formula & space group & system & method & remark & result & experiment \\
\hline
AlInS$_{3}$ & R3m & same cell size and shape as AlInSe$_{3}$ & ωB97X & - & calculated E$_{g}$ (direct) 6.910 eV & - \\
C8H10BrNO & P-1 & - & GW (G₀W₀@r2SCAN) & - & calculated E$_{g}$ (direct) 5.525 eV & - \\
lithium trisilicate (Li$_{2}$Si$_{3}$O$_{7}$) & Pbcm & [100] axis strained uniaxially by -1.6% & HSE06 & - & calculated E$_{g}$ (direct) 7.272 eV; energy relative to the unstrained structure 0.864 meV atom⁻¹; uniaxial stress (tension positive) -1.440 GPa & - \\
Ba$_{2}$CdS$_{3}$ & P$\bar{3}$m1 & - & HSE06 & - & calculated E$_{g}$ (direct) 3.023 eV & - \\
magnesium fluorozirconate (MgZrF$_{6}$) & P4/mmm & (001)-plane biaxial strain: +2.4%, cell clamped out of plane & PBE0 & - & calculated E$_{g}$ (direct) 3.047 eV; energy relative to the unstrained structure 14.20 meV atom⁻¹; mean in-plane stress σ$_{∥}$ (positive = tensile) 5.276 GPa & - \\
SiNH$_{6}$F & R3m & at a pressure of 0.5 GPa & HSE06+D3 & - & calculated E$_{g}$ (direct) 6.611 eV; median energy of optical transitions 12.06 eV & - \\
SrAl$_{2}$PbO$_{6}$ & R32 & - & mBJ & - & calculated E$_{g}$ (direct) 0.619 eV & - \\
HBr$_{3}$ & P2$_{1}$/m & - & HSE06+D3(BJ) & - & calculated E$_{g}$ (direct) 2.052 eV; median energy of optical transitions 7.238 eV & - \\
YAuO$_{2}$ & P6$_{3}$/mmc & [11$\bar{2}$0] axis strained uniaxially by -3% & SCAN & - & calculated E$_{g}$ (direct) 2.803 eV & - \\
GeH2I2 & C2/m & - & HSE06 & - & calculated E$_{g}$ (direct) 3.191 eV & - \\
Cd$_{3}$Be$_{5}$S$_{4}$Se$_{4}$ & P3m1 & - & HSE06 & - & calculated E$_{g}$ (direct) 1.717 eV & - \\
SC16 GaAs & Pa-3 & - & PBE0 & - & calculated E$_{g}$ (direct) 0.696 eV & GaAs (zincblende, F-43m): band gap = 1.43 eV \\
RbInI$_{4}$O$_{12}$ & C2 & (001)-plane biaxial strain: +1% & M06-HF & - & calculated E$_{g}$ (direct) 11.09 eV & - \\
Pb4Al6O12Te & I-43m & - & HSE06 & - & calculated E$_{g}$ (direct) 3.252 eV; m$_{h}$* (harmonic average over directions) 2.042 mₑ & - \\
CuAgGa$_{4}$As$_{2}$Te$_{4}$ & C222 & at a pressure of 8 GPa & HSE06 & - & calculated E$_{g}$ (direct) 1.272 eV & - \\
Mg$_{3}$Sn$_{3}$Se$_{2}$Te$_{4}$ & C2/m & uniaxially strained by +3% along [001], zero transverse strain & HSE06 & - & calculated E$_{g}$ (direct) 0.869 eV & - \\
Rb$_{6}$OSe$_{2}$ & P$\bar{3}$m1 & - & MS2 & - & calculated E$_{g}$ (direct) 1.840 eV & - \\
BaLaS$_{2}$F & P4/nmm & - & HSE06 & - & calculated E$_{g}$ (direct) 1.346 eV & - \\
Ag$_{4}$WO$_{5}$ & I4/m & (001)-plane biaxial strain: +1% & HSE06 & - & calculated E$_{g}$ (direct) 0.903 eV & - \\
copper germanium selenide (Cu$_{2}$GeSe$_{3}$) & Cmc2$_{1}$ & (010)-plane biaxial strain: -0.5% & N12-SX & - & calculated E$_{g}$ (direct) 0.914 eV & unstrained Cu2GeSe3 (Imm2): band gap = 0.78 eV (direct) \\
y-YPS & - & - & WC & - & calculated E$_{g}$ (direct) 5.421 eV & - \\
Au$_{6}$PNbS$_{8}$ & P$\bar{4}$m2 & - & GGA-PBEsol & doubtful: the gap is so narrow that the bands may be crossed or inverted & calculated E$_{g}$ (direct) 0.349 eV & - \\
Ba$_{2}$SrIn$_{3}$Ge$_{3}$H$_{3}$ & R3 & - & HSE06 & - & calculated E$_{g}$ (direct) 0.965 eV; median energy of optical transitions 3.151 eV & - \\
C$_{4}$H$_{6}$O$_{2}$ & P2$_{1}$/c & at a pressure of 6 GPa & r2SCAN+D4 & - & calculated E$_{g}$ (direct) 5.246 eV & - \\
Sn$_{2}$LaTaO$_{6}$ & R$\bar{3}$ & - & AM05 & - & calculated E$_{g}$ (direct) 2.567 eV & - \\
Y$_{2}$ScAlN$_{4}$ & C2/m & - & HSE06 & - & calculated E$_{g}$ (direct) 2.347 eV & - \\
C$_{10}$H$_{14}$O$_{4}$Pt & P$\bar{1}$ & at a pressure of 1.5 GPa & r2SCAN+rVV10 & - & calculated E$_{g}$ (direct) 2.591 eV & - \\
Hf3ZrS6Se2 & C2/m & - & TM & - & calculated E$_{g}$ (direct) 0.738 eV & - \\
NaAlTe$_{2}$ & I$\bar{4}$2d & same cell size and shape as AgAlTe$_{2}$ & GGA-PBEsol & - & calculated E$_{g}$ (direct) 2.655 eV & - \\
germanium(IV) selenide (GeSe$_{2}$) & P4$_{1}$2$_{1}$2 & applied [100]–[001] shear of +1.5% & SCAN & - & calculated E$_{g}$ (direct) 1.792 eV & unstrained GeSe2 (P21/c): band gap = 2.74 eV (at an unstated temperature) \\
Mg2PN3 & Cmc21 & +1.5% uniaxial strain along [001] & LAK & - & calculated E$_{g}$ (direct) 5.434 eV & - \\
C$_{4}$H$_{4}$O$_{2}$ & P2$_{1}$ & at a pressure of 1.5 GPa & HSE06+D3 & - & calculated E$_{g}$ (direct) 4.899 eV & - \\